Simulation summary

Cu2Sb-type MnAlGe, under biaxial strain of -0.75% in the (001) plane
functional: LDA
electronic density of states near the Fermi level (within about 0.2 eV): 0.566 states/eV per atom
spin polarization P close to the Fermi level: -17.27 %
largest local magnetic moment (spin contribution): 2.146 Bohr magnetons
expt.: unstrained MnAlGe (P4/nmm): ordered moment = 1.4 μB (powder, for Mn, neutron diffraction)